compound; symmetry; case; method; remark; result; observed
B2 Bi5 Ga2 In1; #160; -; HSE12s; -; calculated band gap 0.00 eV; -
As1 Au1 Ca1; #187; ε_[1-100] = +1.5%, uniaxial; optB88-vdW; -; cell volume per atom 23.1 Å³/atom; -
As1 K1 Sn1; #160; -; LDA; -; cell volume per atom 29.6 Å³/atom; As1 K1 Sn1 (P63mc): volume 31.13 Å³/atom (diffraction)
Bi1 Li2 Sb1 Se4; #10; -; r²SCAN; -; cell volume per atom 23.8 Å³/atom; -
Mg1 Ni1 Si1; #129; -; OFR2; -; electronic DOS in a window of about ±0.2 eV centered on the Fermi energy 0.517 states/eV per atom; -
Cs1 Pb1 Sb1; #186; -; PET-MAD-S 1.6+D3(BJ) (machine-learned potential); -; "shear modulus (VRH average) 12.53 GPa; aggregate Young's modulus Y (VRH) 31.10 GPa; C11 34.49 GPa; C12 13.19 GPa; C13 12.81 GPa; C33 33.39 GPa"; -
La2 P2 Pd1 Pt1; #187; +1% biaxial strain parallel to (0001); HSE; -; "electronic DOS in a window of about ±0.2 eV centered on the Fermi energy 0.162 states/eV per atom; strain energy 2.282 meV atom⁻¹; average in-plane stress (tensile positive) 2.124 GPa"; -
hexagonal vanadium disilicide; -; -; r²SCAN; -; heat of formation -0.47 eV per atom; formation enthalpy -125.6 kJ/mol (hexagonal)
ordered In0.8Ga0.2As0.6Sb0.4; #160; -; r²SCAN; -; "length of lattice vector a 4.391 Å; unit-cell edge length c 53.95 Å; ρ 5.516 g/cm³; nearest-neighbor distance averaged over all atoms 2.654 Å; d_min(As–first shell) 2.622 Å; maximum first-shell As–neighbour separation r_max 2.675 Å"; -
Cu2 Ga1 Rh1; #123; uniaxial [110] strain of +3%, laterally clamped; r²SCAN; without LO-TO splitting; maximum zone-center phonon frequency (no LO-TO splitting) 231 cm^-1; -
CsGaS2; R-3m; -; r²SCAN; -; cell volume per atom 24.0 Å³/atom; CsGaS2 (C2/c): volume 30.83 Å³/atom (diffraction)
LuGa3Al2; P-3m1; -; HSE; -; electronic DOS in a window of about ±0.2 eV centered on the Fermi energy 0.188 states/eV per atom; -
ordered Ga0.75Al0.25P0.25As0.75; #156; -1% biaxial strain parallel to (0001); GGA-PBEsol; without LO-TO splitting; maximum zone-center phonon frequency (no LO-TO splitting) 380 cm^-1; -
hexagonal GST-147; #164; ε_[1-100] = +1.6%, uniaxial; rVV10; doubtful: the gap is so narrow that the bands may be crossed or inverted; calculated lowest direct band-gap energy E_dir 0.093 eV; -
ordered InSbTe0.5Se2.5; #6; -; PBEsol+D3; doubtful: it includes the strain energy of another functional's geometry; enthalpy of mixing ΔH_mix from the R3m end members InSbTe3 and InSbSe3 18.75 meV atom⁻¹; -
Mo1 N3 Ta2; #155; -; HSE12s; -; lowest Γ-point phonon frequency excluding acoustic modes (imaginary reported as negative) 185.9 cm^-1; -
Ca2 F6 Sr1; #162; +1.6% biaxial strain parallel to (0001); r²SCAN; -; "strain energy 1.787 meV atom⁻¹; average in-plane stress (tensile positive) 1.086 GPa"; -
Ga1 Li1 Mg2 S4; #121; -; r2SCAN+D4; -; calculated band gap 3.90 eV; -
Mn1 Pt5; #123; -; MACE-MPA-0 (machine-learned potential); not the ground state; heat of formation -0.17 eV per atom; -
Cu1 In3 P2 S2; #115; -; HSE; -; "calculated lowest direct band-gap energy E_dir 1.078 eV; harmonic mean of the directional hole effective masses 0.385 m_0; shear modulus (VRH average) 30.77 GPa; aggregate Young's modulus Y (VRH) 80.19 GPa; C11 122.1 GPa; C12 31.68 GPa"; -
Sb2 Se2 Te1; #166; external pressure of 3 GPa; HSE06+D3(BJ); -; calculated band gap 0.38 eV; -
Cu6ZnAl; P-6m2; -; r²SCAN; -; "phonon-limited in-plane resistivity ρab at 300 K 4.564 μΩ·cm; phonon-limited resistivity along the c axis at 300 K 3.166 μΩ·cm; electron-phonon coupling constant λ 0.228; conduction-electron mean free path at 300 K 22.80 nm"; -
Al1 Mo2; #69; -; r²SCAN; -; cell volume per atom 15.4 Å³/atom; -
TiPSe; Immm; -; r2SCAN+rVV10; -; cell volume per atom 16.5 Å³/atom; -
Mg3Cu2In; P4/mmm; -; SG4; -; heat of formation -0.06 eV per atom; -
CdAlSbS; R3m; -; GGA-PBEsol; -; calculated band gap 0.18 eV; -
Ca2 S2 Te2 Th1; #65; -; GGA-PBEsol; -; cell volume per atom 29.9 Å³/atom; -
Au1 Sr2; #164; -; SevenNet-l3i5 (machine-learned potential); -; largest normal-mode wavenumber at the simulation cell's Brillouin-zone center 113.1 cm^-1; -
Ni1 Pd2 Sc3; #123; -; GGA-PBEsol; -; "lowest Γ-point phonon frequency excluding acoustic modes (imaginary reported as negative) 79.08 cm^-1; phonon-limited in-plane resistivity ρab at 300 K 10.97 μΩ·cm; phonon-limited resistivity along the c axis at 300 K 11.89 μΩ·cm; electron-phonon coupling constant λ 0.322; conduction-electron mean free path at 300 K 7.751 nm"; -
Ca1 O3 Sr2; #164; -; GGA-PBEsol; -; total (electronic + ionic) dielectric constant 18.2; -
TaPt; Pmma; -; optB88-vdW; -; heat of formation -0.62 eV per atom; -
Ag1 Br3 Pb1; #6; -1.2% biaxial strain parallel to (001); r²SCAN; doubtful: two programs disagree under PBEsol; "unit-cell edge length c 7.497 Å; nearest-neighbor distance averaged over all atoms 2.811 Å; d_min(Br–first shell) 2.658 Å; maximum first-shell Br–neighbour separation r_max 3.088 Å; lattice strain Δd/d0 of the (001) planes 1.606 %"; -